* LaHfNbO6 (P-31c): r2SCAN-L atomic volume 14 A^3/atom
* Y2VAsO8 (I-4m2): PBEsol atomic volume 13 A^3/atom
* ZnTeO4 (P2/c), pressurized to 12 GPa: HSE06 atomic volume 10 A^3/atom
* LaCu2Ge2 (I4/mmm): MACE-MPA-0 (machine-learned potential) atomic volume 18 A^3/atom
* ordered HfSe2Br0.5Cl1.5 (P1): PET-OMAD-S+D3(BJ) (machine-learned potential) atomic volume 23 A^3/atom
* CsH2As (Amm2): r2SCAN atomic volume 24 A^3/atom
* Co3Ge (Pm-3m): PBEsol atomic volume 11 A^3/atom
* La3TlIn (Imm2): rev-vdW-DF2 atomic volume 33 A^3/atom
* ordered In0.4Al0.6Sb (R3m): r2SCAN atomic volume 32 A^3/atom
* beta-Si3N4 (P6_3/m), biaxially strained by +0.5% in the (0001) plane: PBEsol atomic volume 11 A^3/atom [measured: unstrained Si3N4 (P63/m): volume = 10.39 Å³/atom (200 K, diffraction)]
* AgCd2Ga (R3m): r2SCAN+SOC atomic volume 19 A^3/atom
* CeCuGe (P6_3/mmc), biaxially strained by +0.8% in the (0001) plane: HSE06 atomic volume 22 A^3/atom [measured: unstrained CeCuGe (P63/mmc): volume = 20.97 Å³/atom (diffraction)]